r²SCAN predicts that LaNbSi3(11-20) surface (space group P63/mmc, #194) (thickness t = 12.4 Å) has an electronic density of states near the Fermi level (within about 0.2 eV) of 0.605 states/eV per atom.
r²SCAN gives WCr2(10-10) surface (space group P63/mmc, #194) (thickness t = 12.4 Å) a surface energy γ of 3.41 J m⁻².
HSE gives Li substituting for Zn in FeZn2Al6 (space group P31m) (1 in 12) an electronic density of states near the Fermi level (within about 0.4 eV) of 0.316 states/eV per atom.
HSE gives SrGaNbO5 (space group C2/c, #15) a D_calc of 5.015 g/cm³, an average nearest-neighbor distance ⟨d_NN⟩ of 1.950 Å, an a-axis length of 6.947 Å, a b of 9.234 Å, a unit-cell parameter c of 7.491 Å and a lattice parameter β (conventional cell) of 114.5 °.
r²SCAN gives Sc3In2Se6(010) surface (space group C2/m, #12) (thickness t = 11.5 Å) an electronic density of states near the Fermi level (within about 0.2 eV) of 0.243 states/eV per atom.
HSE gives the point defect Sb_Se (3-fold site) in PbCdSe2 (space group R3m, #160) (site fraction 1/14) a calculated width of the largest electronic gap close to E_F of 0.426 eV, a calculated highest occupied to lowest unoccupied eigenvalue gap of 0.117 eV, a net spin magnetization integrated over the cell of 1 μB and a maximum local spin moment of 0.344 μB.
PBEsol+SOC predicts that YTaN2 (space group P63/mmc) has an electronic density of states near the Fermi level (within about 0.4 eV) of 0.054 states/eV per atom.
r²SCAN predicts that La5Ag4Sn (space group P4/mmm, #123) has an a-axis length of 3.833 Å, a unit-cell parameter c of 19.31 Å, a D_calc of 7.286 g/cm³, an average nearest-neighbor distance ⟨d_NN⟩ of 3.310 Å and a shortest interatomic distance d_min of 3.261 Å.
GGA-PBEsol predicts that ordered Ba0.5Ca0.5Zn2O3 (space group C2/m, #12) has an electron band mass of 0.28 m0.
optB86b-vdW predicts that ordered MoS1.5Se0.5 (space group P-6m2, #187) has a calculated width of the largest electronic gap close to E_F of 0.789 eV and a calculated highest occupied to lowest unoccupied eigenvalue gap of 0.789 eV. In the lab, MoS1.5Se0.5 (alloy, P63/mmc) shows an optical gap of 1.79 eV (1 layer, photoluminescence).
SevenNet-0 (machine-learned potential) gives the point defect Si_Pd⁰ in La2PdSi3 (space group Fmmm, #69) (24-atom cell, μ_i = μ_i(pure element)) an energy of formation of 1.29 eV.
WC predicts that a thin (001)-oriented layer of CaLaSi2 (approximately 13 Å thick, indexed in the ordered unit cell, with Sn on the outermost Si sites) has an electronic density of states near the Fermi level (within about 0.2 eV) of 0.499 states/eV per atom.
HSE predicts that Sr3AlO (space group Pm-3m, #221) (remark: doubtful: the cells may be in different spin or electronic states, so their differences needn't come from the stated change) has an electronic density of states near the Fermi level (within about 0.4 eV) of 0.571 states/eV per atom.
LDA predicts that a neutral Se-on-In antisite in a sheet of InSe2 (24-atom cell) (remark: doubtful) has an electron work function of 5.67 eV.
GGA-PBEsol predicts that the point defect Se_i⁰ in K2PbZrSe4 (space group P2/m, #10) (32-atom cell, μ_i = μ_i(pure element)) has an energy of formation of 1.09 eV.
HSE12s predicts that PuSb (space group Fm-3m, #225) has a calculated E_gap of 0.00 eV.
SevenNet-0 (machine-learned potential) predicts that the point defect P_Ge (site 3 of 6) in Sn2SiGe3 (space group P1, #1) (site fraction 1/12) has a substitution energy of -0.02 eV.
GGA-PBEsol gives the point defect Hf_Gd in zircon-type GdVO4 (site fraction 1/6) (remark: doubtful) a substitution energy of 1.55 eV.
SOGGA gives a neutral Na-on-Y antisite (site 2 of 2) in NaYO2 (space group C2/c) (32-atom cell) a net spin magnetization integrated over the cell of 1.999 μB and a maximum local spin moment of 0.228 μB.
r²SCAN predicts that BaSrLaFeO6 (space group F-43m, #216) (remark: not the ground state) has a total magnetic moment per atom of 0.30 Bohr magnetons per atom.
HISS gives WGeAs(010) surface (space group C2/m, #12) (thickness t = 8.1 Å) a calculated E_gap of 0.00 eV.
LDA+U predicts that La3MnGaS7 (space group P63) (remark: not the ground state) has a maximum local spin moment of 4.426 μB.
mBEEF gives Ti3RhIr8 (space group P2/m, #10) an electronic density of states near the Fermi level (within about 0.4 eV) of 0.729 states/eV per atom.
PET-OMat-S (machine-learned potential) gives the point defect Nb_V in Ti2VMo5 (space group I4/mmm, #139) (site fraction 1/4) a substitution energy of -0.02 eV.